{"formula": "MgPbS₂", "sg": "P6₃mc", "xc": "r2SCAN0", "calculated electronic band gap [eV]": 3.12}
{"formula": "tetrafluorogermane", "sg": "I-43m", "case": "6 GPa", "experiment": "GeF4 (I-43m) at ambient pressure: volume = 16.50 Å³/atom (diffraction)", "xc": "PBEsol+D3", "average volume per atom [Å^3/atom]": 12.2}
{"formula": "TaMoN", "sg": "P4/nmm", "xc": "PBEsol", "electron-phonon resistivity at 300 K [μΩ-cm]": 11.4}
{"formula": "MnCo₂CuN", "sg": "P4/mmm", "xc": "PBEsol+SOC", "near-Fermi-level density of states (DOS, window half-width ≈ 0.2 eV) [states/eV per atom]": 1.026, "maximum local spin moment [Bohr magnetons]": 2.936, "maximum magnitude of the site-projected orbital moment [Bohr magnetons]": 0.024}